Simulation summary

With DFT-PBEsol, we obtain for pyrite-type PdSb2(1 1 1) surface (3.7 Å film) (remark: doubtful) an E_vac − EF of 4.36 eV. With PBE+D3(BJ), we obtain for a 2D form of monoclinic SnMoS2Se2 [Cm, monoclinic] (1 layer) an E_vac − EF of 5.41 eV. Calculations on a sheet of NbWS2Te2 [Cm] (1 layer) with r²SCAN+rVV10 (remark: doubtful) yield an E_vac − EF of 4.94 eV. With DFT-PBEsol, we obtain for hcp Pb(0001) surface (14.6 Å film) an E_vac − EF of 3.84 eV. Measurements on Pb (Fm-3m) find a work function of 3.97 eV (photoelectric). Calculations on hexagonal MnVC2(11-20) surface [P-6m2, hexagonal] (5.4 Å film) with DFT-PBEsol (remark: doubtful) yield an E_vac − EF of 4.34 eV. Calculations on substitutional fluorine on the oxygen site (F(O)) in a sheet of CdH2O2 (1 in 14) with HSE06+D3(BJ) (remark: doubtful) yield an E_vac − EF of 1.66 eV. With DFT-PBEsol, we obtain for a (001) thin film of Fe2CoO3 (about 13 Å thick, with Mn for the outermost Fe) an E_vac − EF of 3.42 eV. With DFT (LDA), we obtain for a sheet of NbSe2 [P63/mmc] (4 layers) an E_vac − EF of 5.83 eV. Measurements on NbSe2 (P63/mmc) find a work function of 5.9 eV. With BLYP, we obtain for cubic NbCd3(1 1 1) surface [Pm-3m, cubic] (7.3 Å film) an E_vac − EF of 3.43 eV. With DFT-PBEsol, we obtain for the (110) surface of SrPdPtAs2 [P4/nmm] (6.6 Å film) an E_vac − EF of 4.02 eV. With DFT-PBE, we obtain for orthorhombic CoAs(0 0 1) surface [Pnma, orthorhombic] (11.7 Å film) an E_vac − EF of 4.83 eV. With DFT-r2SCAN, we obtain for a 2D form of rhombohedral TaAsCl [R3m, rhombohedral] (3 layers) (remark: doubtful) an E_vac − EF of 5.12 eV. Calculations on a (010) thin film of CoPtSi2 (about 12 Å thick (on the ordered crystal's own axes), with Ni for the outermost Pt) with DFT-PBEsol yield an E_vac − EF of 4.62 eV. With DFT-PBEsol, we obtain for monoclinic PtPdSi(0 1 0) surface [C2/m, monoclinic] (5.9 Å film) an E_vac − EF of 4.91 eV. Calculations on hexagonal V3S4(0001) surface [P6_3/m, hexagonal] (8.0 Å film) with DFT-PBEsol yield an E_vac − EF of 4.71 eV. With DFT-PBEsol, we obtain for a (110) thin film of BeOs2Si (about 8 Å thick (on the ordered crystal's own axes), with V for the outermost Be) an E_vac − EF of 4.90 eV. Calculations on monoclinic Pd2SiGe(0 0 1) surface [P2_1, monoclinic] (16.1 Å film) with DFT-PBE yield an E_vac − EF of 4.58 eV. With DFT-PBE, we obtain for trigonal TiTaAlC(10-10) surface [P-3m1, trigonal] (5.3 Å film) an E_vac − EF of 4.38 eV. With rVV10, we obtain for a 2D form of rhombohedral MgSiTe3 [R3m, rhombohedral] (1 layer) (remark: doubtful) an E_vac − EF of 5.69 eV. With DFT-PBE, we obtain for a 2D form of VOCl an E_vac − EF of 5.27 eV. With revPBE, we obtain for cubic double perovskite Ba2CaOsO6(1 1 0) surface (11.9 Å film) an E_vac − EF of 3.11 eV. Calculations on the (001) surface of AgAl3 [C2/m] (14.4 Å film) with DFT-PBEsol yield an E_vac − EF of 4.17 eV. Calculations on a (11-20) film of CaSi2 (about 12 Å thick) with PBEsol+D3(BJ) yield an E_vac − EF of 3.99 eV. Calculations on monoclinic Hf4PtCd(1 0 0) surface [C2/m, monoclinic] (22.6 Å film) with DFT-PBEsol yield an E_vac − EF of 4.15 eV. Calculations on orthorhombic YCoC2(0 1 0) surface [Amm2, orthorhombic] (6.8 Å film) with revPBE yield an E_vac − EF of 3.93 eV. Calculations on orthorhombic CoPt2Ni(1 1 0) surface [Pmmm, orthorhombic] (8.7 Å film) with DFT-r2SCAN yield an E_vac − EF of 5.08 eV. With DFT-PBE, we obtain for rhombohedral VWCN(11-20) surface [R3m, rhombohedral] (6.1 Å film) an E_vac − EF of 4.35 eV. Calculations on orthorhombic ZrTi2N3(0 1 0) surface [Immm, orthorhombic] (8.8 Å film) with DFT-PBEsol yield an E_vac − EF of 2.72 eV. Calculations on the (100) surface of MgZr2TiBi2 [Immm] (4.2 Å film) with DFT-PBEsol yield an E_vac − EF of 3.62 eV. With DFT-PBEsol, we obtain for tetragonal Hf2CN(1 1 0) surface [P4/mmm, tetragonal] (9.1 Å film) an E_vac − EF of 2.84 eV. Calculations on a neutral missing selenium atom (v(Se)) (site 1 of 3) in a sheet of TaSn2S3Se3 (27-atom cell) with DFT-PBE (remark: doubtful) yield an E_vac − EF of 5.34 eV. Calculations on tetragonal Ga3NAs2(1 0 0) surface [I-4m2, tetragonal] (5.7 Å film) with DFT-PBE yield an E_vac − EF of 4.59 eV.